Calculated properties

formula; symmetry; experimental value; functional; remark; longitudinal speed of sound in a polycrystal [km/s]; transverse speed of sound in a polycrystal [km/s]; elastic Debye temperature [K]
KRuPb2O6; P21/c; -; DFT-PBEsol; -; 3.720; 1.952; 265.1
Co5Cu2; Immm; -; DFT-PBEsol; -; 6.036; 3.175; 480.5
As1 Co1 Fe1 P1 Pd2; I212121; -; DFT-PBEsol; -; 5.322; 2.350; 336.8
cubic CaGeO3 perovskite; Pm-3m; CaGeO3 (perovskite, Pnma): longitudinal speed of sound = 8.15 km/s (isotropic aggregate value), transverse speed of sound = 4.59 km/s (isotropic aggregate); DFT-HSE06; -; 8.666; 5.122; 774.4
Al3 As2 Ga1 P1 Sb1; Amm2; -; DFT-r2SCAN; -; 5.718; 3.302; 379.8
Hf1 O6 Sr2 Zr1; P4/m; -; DFT-r2SCAN; -; 6.803; 3.981; 547.7
Ba1 Si1 Sr1; F-43m; -; DFT-PBEsol; -; 3.393; 1.841; 181.4
Ba1 O6 Sb1 Ta1; P312; -; DFT-PBEsol; -; 4.757; 2.465; 328.4
Ga2 N2 Nb3 Ta3; Cm; -; DFT-PBEsol; -; 5.655; 3.003; 413.0
As2 Ga1 In3 P1 Sb1; C2; -; MACE-MPA-0 (machine-learned potential); -; 4.011; 2.112; 229.6
Co6 Cu1 Ni3; Amm2; -; DFT-PBEsol; -; 6.269; 3.328; 505.8
Ba6 Pd1 Sr2; Fm-3m; -; DFT-PBEsol; -; 2.208; 1.221; 107.4
Ba1 Fe1 N3; C2/m; -; DFT-PBEsol; -; 3.929; 1.691; 216.4
Hf1 Rh3 Ta2 Zn6; Cmm2; -; DFT-PBEsol; -; 4.484; 2.282; 309.9
KH; Fm-3m; -; DFT (LDA); -; 4.591; 2.782; 335.0
Cs1 N4 Rb1 V2; F-43m; -; BEEF-vdW; -; 6.054; 3.129; 395.0
Al1 Ga1 Ge4 Sb2; I-4; -; DFT-PBEsol; -; 4.464; 2.566; 286.1
Ga3 Mn2 Ti1; Cmmm; -; DFT-PBEsol; -; 5.290; 2.950; 408.9
Ag1 Al5 Ga1 Sr1; P4mm; -; DFT-PBEsol; -; 5.177; 2.795; 342.4
Ni5Ge; C2/m; -; DFT-PBEsol; -; 5.868; 2.849; 431.9
Li1 Pb1 Rh1 Zr1; F-43m; -; PET-OMat-S (machine-learned potential); -; 4.338; 2.313; 295.2
Al1 F6 Fr2 Tl1; Fm-3m; -; PET-MAD-S 1.6 (machine-learned potential); -; 3.003; 1.557; 193.1
LiNbFeSn; F-43m; -; SevenNet-l3i5+D3(BJ) (machine-learned potential); -; 5.388; 1.755; 242.3
Ag3 Ba1 O6 Sr2; C2/m; -; DFT-PBEsol; doubtful: it relaxed to a cell whose proportions differ from the given one's by over 8%; 5.042; 2.773; 372.1
Al10 As10 Ga1 In1 Sb2; Fmm2; -; MACE-MPA-0 (machine-learned potential); -; 5.256; 2.733; 312.4
Ag3 Au1 Mg2 Y2; I4mm; -; DFT-PBEsol; -; 3.828; 1.938; 236.8
cubic perovskite BaZrO3; -; Debye temperature = 544 K (from elastic constants, ultrasonic pulse echo); DFT (LDA); -; 6.978; 4.010; 546.7
Al1 As2 Hf5 Zr1; Amm2; -; DFT-PBEsol; -; 4.543; 2.527; 313.1
Mg2Hg4SeS5; P1; -; DFT-PBEsol; -; 3.600; 1.619; 186.1
Ga5 Mg1 O8; F-43m; -; SevenNet-0 (machine-learned potential); -; 6.521; 3.221; 484.1
Al2 As1 Ga1 In1 P2 Sb1; Cm; -; DFT-PBEsol; -; 5.050; 2.760; 317.1
Co3 Mn2 Ta1; Cmmm; -; DFT-r2SCAN; -; 5.743; 3.261; 462.3